With optB88-vdW, we obtain for monoclinic TaVH (space group Cm) (under biaxial strain of -1% in the (001) plane) a volume of 11.3 Å³/atom. With DFT-LDA, we obtain for tetragonal Li5InN2Te (space group P4/mmm) a volume of 15.6 Å³/atom. With PET-OMat-S (machine-learned potential), we obtain for Cu5Cl3Br2 (space group Immm) a volume of 17.8 Å³/atom. With r2SCAN meta-GGA, we obtain for TaNb3N4 (space group R-3m) a volume of 10.7 Å³/atom. With r2SCAN meta-GGA, we obtain for ZrTi3O8 (space group P2/m) a volume of 11.0 Å³/atom. Calculations on rhombohedral Ga4TeSe2S (space group R3m) (under biaxial strain of +2.4% in the (0001) plane) with CHGNet 0.3.0+D3(BJ) (machine-learned potential) yield a volume of 24.6 Å³/atom. With r2SCAN meta-GGA, we obtain for monoclinic W2VSi3 (space group Cm) a volume of 14.0 Å³/atom. Calculations on orthorhombic VCoSi (space group Pnma) (under biaxial strain of -3% in the (100) plane) with DFT (PBE) yield a volume of 11.7 Å³/atom. Experiment gives unstrained VCoSi (Pnma) a volume of 12.23 Å³/atom (293 K, diffraction).